Computed values

compound; symmetry; system; functional; remark; result; measured
orthorhombic MgCdSTe; #25; -4.5% biaxial strain in (001), no Poisson relaxation; DFT-LDA; -; computed smallest direct gap 0.983 eV; -
Ni4SnSiO8; F-43m; -; r2SCAN meta-GGA; -; computed band gap 1.9 eV; -
Ta2NbVN4; Pmm2; -; DFT (PBEsol); -; formation energy -1.3 eV/atom; -
trigonal Hf2ZrS4Se2; #156; -; r2SCAN+D3(BJ); -; volume 23 Å³/atom; -
trigonal Hg3Be3Se4Te2; #156; -; DFT (PBEsol); -; volume 24 Å³/atom; -
w-BAs; -; -; HISS; -; volume 13 Å³/atom; BAs (F-43m): volume = 13.63 Å³/atom (diffraction)
trigonal BaLaCd2Zn2; #164; -; HSE06 hybrid DFT; -; lowest optical phonon at the zone centre (negative if imaginary) 47.04 cm⁻¹; -
orthorhombic Hf2TiN; #71; -; HSE06 hybrid DFT; -; "density of states within about 0.2 eV of the Fermi level 0.342 states/eV per atom; mean Fermi velocity 4.950 10⁵ m/s"; -
tetragonal PbO2; #141; -; SevenNet-l3i5 (machine-learned potential); -; energy relative to the Pnnm structure 55.03 meV/atom; -
triclinic MgZnSn2P3Sb; #1; -; PBE0; -; volume 26 Å³/atom; -
orthorhombic CClF3; #36; at p = 8 GPa; rVV10; without LO-TO splitting; highest zone-center phonon 1089 cm-1; -
GaAl2P3; I-4m2; -2% biaxial strain in the (001) plane; HSE06 hybrid DFT; -; computed smallest direct gap 2.709 eV; -
rhombohedral Y2OH4; #166; -; r2SCAN meta-GGA; -; "lowest optical phonon at the zone centre (negative if imaginary) 116.0 cm⁻¹; mean electronic relative permittivity 6.332; long-wavelength refractive index (mean over directions) 2.516"; -
tetragonal GeSi2; #141; -; GFN1-xTB (tight binding); -; volume 23 Å³/atom; -
6H-SiC; P63mc; +0.8% biaxial strain in the (0001) plane; DFT (PBEsol); -; "lowest optical phonon at the zone centre (negative if imaginary) 139.8 cm⁻¹; mean lattice thermal conductivity at 300 K 317.9 W/(m K); lattice thermal conductivity across the c axis at 300 K 360.4 W/(m K); lattice thermal conductivity along the c axis at 300 K 232.9 W/(m K); mean lattice thermal conductivity at 300 K with a single isotope of each element 355.6 W/(m K)"; "SiC (6H, P63mc): thermal conductivity = 4.9 W/(cm K), or 490 W/(m K) (293 K, doping 1e17 cm-3), thermal conductivity = 490 W/(m K) (single crystal, in the basal plane, 300 K, n-type, N impurity 1e17 per cm3, longitudinal heat flow); unstrained SiC (6H, P63mc): thermal conductivity = 273 W/(m K) (single crystal, along c, 300 K, semi-insulating)"
tetragonal BaTiN2; #122; -; GLLB-SC; -; electron effective mass 2.01 m_e; -
SnPb3SeTe3; R3m; -; PBE0-1/3; -; computed band gap 1.5 eV; -
Al5PSb4; I-4; on the lattice of Ga5PSb4; DFT (PBEsol); -; computed smallest direct gap 1.439 eV; -
triclinic Cs2Na2HfSe3S; #1; -; DFT (PBEsol); -; "transverse speed of sound in a polycrystal 1.071 km/s; elastic Debye temperature 107.0 K"; -
wolframite-type ScNbO4; -; -; r2SCAN meta-GGA; -; "density 4.801 g/cm³; mean distance to the nearest neighbour 1.942 Å; lattice constant a 4.821 Å; lattice constant b 5.688 Å; lattice constant c 5.093 Å; β of the conventional cell 91.08 °"; -
A-type Y2O3; #164; -; DFT (PBEsol); -; "lattice constant a 3.637 Å; lattice constant c 5.783 Å; density 5.660 g/cm³; mean distance to the nearest neighbour 2.257 Å"; Y2O3 (Ia-3): density = 5.01 g/cm³ (theoretical density)
rhombohedral KBiSeTe; #160; -; r2SCAN meta-GGA; -; formation energy -0.8 eV/atom; -
orthorhombic YHfTiIr2; #22; -; rMS-RPBEl; -; "density of states within about 0.4 eV of the Fermi level 0.823 states/eV per atom; energy of mixing from YTi2Ir2 and YHf2Ir2 in the I4/mmm structure 16.45 meV/atom"; -
trigonal TaPt2SSe5; #156; -0.8% equibiaxial strain in (0001); DFT-LDA; -; computed band gap 0.0 eV; -
Zn3HgW2O8; P1; -2.4% uniaxial strain along [001]; r2SCAN meta-GGA; -; volume 14 Å³/atom; -
tetragonal Sr2PdAuN; #123; -; HSE06 hybrid DFT; -; formation energy -0.4 eV/atom; -
AuAg2; Immm; -; LAK; -; "density of states within about 0.2 eV of the Fermi level 0.238 states/eV per atom; mean Fermi velocity 12.97 10⁵ m/s"; -
cubic LiRh2Mg; #225; -; HSE06 hybrid DFT; -; "density of states within about 0.2 eV of the Fermi level 0.406 states/eV per atom; mean Fermi velocity 7.521 10⁵ m/s; shear modulus (Hill average) 49.39 GPa; Young's modulus (Hill average) 129.6 GPa; elastic constant C11 164.1 GPa; elastic constant C12 89.80 GPa"; -
tetragonal Al3As2Sb; #119; -; HSE06 hybrid DFT; -; "elastic constant C13 48.85 GPa; elastic constant C33 104.6 GPa; elastic constant C44 50.30 GPa; Poisson's ratio (Hill average) 0.252; Vickers hardness (empirical estimate) 6.018 GPa; longitudinal speed of sound in a polycrystal 5.537 km/s"; -
trigonal HfNi2P2; #164; same cell size and shape as TaNi2P2; r2SCAN meta-GGA; -; computed band gap 0.0 eV; -
monoclinic AuZrPO5; #15; -; r2SCAN meta-GGA; -; "density 5.965 g/cm³; mean distance to the nearest neighbour 1.731 Å; lattice constant a 7.537 Å; lattice constant b 8.461 Å; lattice constant c 7.823 Å; β of the conventional cell 117.0 °"; -
Cs2LiAg3F6; C2; on the lattice of Cs2Na3LiF6; HSE06 hybrid DFT; -; computed band gap 3.4 eV; -